Crystal; Symmetry; Case; Functional; Remark; Result; experiment
BaPbLaFeO6; Pc, no. 7; -; r2SCAN+U; -; net spin moment 0.00 μB per atom; -
strontium aluminum carbide (Sr3Al2C12); P-6m2, no. 187; -; r2SCAN+rVV10; -; net spin moment 0.00 μB per atom; -
thortveitite (Sc2Si2O7); -; -; r²SCAN; -; atomic volume 11.5 Å³/atom; volume 11.47 Å³/atom (diffraction)
chalcopyrite CdSiAs2; I-42d, no. 122; -; r²SCAN; -; "theoretical density 5.04 g cm⁻³; ΔE vs. competing phases -51 meV/atom; cohesive energy per atom 3.07 eV per atom"; density 5.12 g/cm³ (chalcopyrite, 298 K, X-ray)
Tl3MoCl5; C2; -; r2SCAN+U+rVV10; -; "theoretical density 5.63 g cm⁻³; ΔE vs. competing phases 74 meV/atom"; -
calcium magnesium manganese phosphide (CaMg2Mn6P6); P-3m1, no. 164; -; r2SCAN+rVV10; -; "highest magnetic moment on any atom 4.17 μB; μ0M 0.00 T; abs(P(EF)) 0.0 %; magnetic energy difference ΔE = E_other − EFM (lowest-energy other order) -290 meV per magnetic atom"; -
Al6CrGeO11(OH)3; P1, no. 1; -; r2SCAN+U; -; atomic volume 8.0 Å³/atom; -
ErAl3(BO3)4; R32, no. 155; -; r2SCAN0; 4f levels left out; calculated Eg 8.82 eV; -
platinum aluminum chloride (PtAl2Cl2); P-3m1, no. 164; -; r2SCAN+rVV10; -; enthalpy of formation -1.06 eV per atom; -
lithium bismuth oxide (LiBi3O6); P21/c, no. 14; -; r2SCAN+D4; -; "theoretical density 9.01 g cm⁻³; ΔE vs. competing phases 40 meV/atom"; -
potassium tantalum sulfide (KTaS3); Cc, no. 9; -; r2SCANh; -; net spin moment 0.00 μB per atom; -
Zr2IBrCl2; P-1, no. 2; -; HSE; -; calculated Eg 1.09 eV; -
potassium chromium oxide (K2Cr4O13); C2, no. 5; non-spin-polarized; r²SCAN; -; enthalpy of formation -1.85 eV per atom; -
rubidium lead lutetium fluoride (RbPbLuF6); Pc, no. 7; -; GGA-PBE; -; calculated Eg 4.23 eV; -
PrPt2Be; P6222; no spin; GGA-PBE; -; atomic volume 18.5 Å³/atom; -
manganese chromium vanadium selenide (Mn2Cr2VSe6); R-3, no. 148; -; r²SCAN; -; "theoretical density 5.62 g cm⁻³; cohesive energy per atom 3.94 eV per atom"; -